| formula | symmetry | system | functional | result | experiment |
|---|---|---|---|---|---|
| NaO6ScSe2 | Pnma, No. 62 | substitutional Y on the Sc site, substituted fraction x = 1/4 | HSE06 | calculated widest gap in the density of states around E_F 5.386 eV; calculated energy separation between the highest filled and lowest empty states 5.386 eV | undoped NaO6ScSe2 (Pnma): optical gap = 5.5 eV (298 K, UV-vis diffuse reflectance) |
| ordered Sc0.6Al0.2Ga0.2N | Cmcm, No. 63 | - | r2SCAN | CBM effective mass 0.28 mₑ | - |
| B2 iron rhodium(110) | Pm-3m, No. 221 | thickness t = 8.4 Å | LDA | calculated band gap 0.00 eV | - |
| willemite-II silicon nitride | - | - | r2SCAN | G_Hill 164.7 GPa; Young's modulus E in the Hill approximation 411.7 GPa; C11 406.9 GPa; C12 208.0 GPa; C44 230.9 GPa; Poisson's ratio from the Hill-averaged bulk and shear moduli 0.250 | Si3N4 (P63/m): Young's modulus = 320 GPa (ceramic, hot-pressed, 0% open porosity); Si3N4 (phase not stated): shear modulus = 123 GPa, Poisson's ratio = 0.28 (cutting-tool ceramic) |